First-principles data

We ran r²SCAN on Pt5HfSi(001) (P4/mmm) and found that its work function is 4.83 eV.

We ran r²SCAN on CdMg2As2 (P-3m1) and found that its density is 4.71 g/cm³, its energy above competing phases is 72 meV/atom and its cohesive energy is 2.56 eV/atom.

We ran r²SCAN on Ga2Zr3 (P4/mbm) and found that its volume is 20.0 Å³ per atom. In experiments on Ga2Zr3 (P4/mbm), the volume is 19.94 Å³/atom (diffraction).

We ran r²SCAN on Nb8LiO11 (P-3m1) and found that its volume is 12.7 Å³ per atom.

When silver (R-3m) is calculated with r2SCAN+rVV10, for its lowest face, the surface energy is 1.20 J/m² and the work function is 4.45 eV. Experiment gives Ag (Fm-3m) a work function of 4.64 eV.

When Zn11PbTe8Se4 (P1) is calculated with r2SCAN+rVV10, the net moment is 0.00 μB per atom.

When L21 AlVFe2 is calculated with r²SCAN, the shear modulus is 164 GPa and the Young's modulus is 400 GPa.

When SnSbTe2I(0001) (P321) is calculated with r2SCAN+rVV10, the ionization potential is 5.42 eV.

When Cd2YbCa2As2Se2 (R-3m) is calculated with r²SCAN, the energy of formation is -1.42 eV per atom.

When Hf3Cu3Sn3Sb (R3c) is calculated with r2SCAN+rVV10, the bulk modulus is 121 GPa.

When Pd7RuSi4 (P-43m) is calculated with r²SCAN, the volume is 15.2 Å³ per atom.

When Ca2Y3Ge3 (P63/mcm) is calculated with r²SCAN, the volume is 25.9 Å³ per atom.

We ran r2SCAN's bands with HSE06's correction to the gap (without spin-orbit coupling) on Pr2SeS2 (Pnma) (temperature: 300, doping: 20) (remark: 4f levels left out) and found that its calculated band gap of the bands used, negative for an overlap is 1.18 eV.

When RhMg4LiF12(100) (I41md) is calculated with r²SCAN, the ionization potential is 8.16 eV.

We ran r²SCAN on MoWMg2N4(001) (Pbcm) and found that its surface energy is 2.69 J/m².

We ran r²SCAN on Pd5Fe4B(001) (Cm) and found that its adsorption energy of O by r2SCAN is 0.48 eV.

When Sc6B8NF (P3m1) is calculated with r²SCAN, the energy of formation is -1.28 eV per atom.

When V16SnS24 (P-1) is calculated with r²SCAN, the net moment is 0.00 μB per atom.

When Ir2CsB2 (I4/mmm) is calculated with r2SCAN+rVV10, the volume is 20.3 Å³ per atom.

When Co2WNbBC (Pmc21) is calculated with GGA-PBEsol, the volume is 10.0 Å³ per atom.

We ran r²SCAN on Sr2CaBN3 (P4/mmm) and found that its energy of formation is -1.14 eV per atom.

We ran the study of doping limits (r2SCAN+rVV10, against HSE06's band edges) on SnGeTe2 (R3m) and found that its p-type doping limit above the valence-band top is -0.53 eV and its n-type doping limit below the conduction-band bottom is 0.60 eV.

When V4CrAl4Ga2SiO24 (P1) is calculated with r²SCAN, the energy of formation is -2.61 eV per atom.

When CdI2-type titanium ditelluride(0001) is calculated with RPBE, the adsorption energy of H by RPBE is 0.87 eV.

When beta-vanadium pentoxide is calculated with r2SCAN+rVV10, the shear modulus is 48 GPa and the Young's modulus is 115 GPa.

We ran the study of a defect (r2SCAN, along one configuration coordinate) on a Ca substitutional on Y (CaY) in AgYBr2Cl2 (Cmmm) and found that its width of the defect's emission band at half its height, at 300 K is 0.45 eV and its defect's Huang-Rhys factor is 20.6.

We ran r2SCAN+rVV10 on a neutral S vacancy in Li5GaAs2S (I-4m2) (S-rich) and found that its defect formation energy is 5.07 eV.

We ran r²SCAN on AlCuLi (P3m1) and found that its net moment is 0.00 μB per atom.

We ran HSE on titanium trisulfide (P21/m) and found that its calculated band gap is 1.08 eV. In the lab, it shows a band gap of 0.9 eV (77 K, photocurrent spectroscopy).

When Mg7Ge9O24 (R3) is calculated with r²SCAN, the energy of formation is -2.19 eV per atom.

We ran r²SCAN on an isolated O impurity in W3TaC4 (P-6m2) and found that its heat of solution of O on C's site is -3.93 eV, its heat of solution of O on C's site at saturation is -0.01 eV and its change of volume by one atom of O on C's site is -0.5 Å³.

When Mg23Y6 (Fm-3m) is calculated with BEEF-vdW, the net moment is 0.00 μB per atom.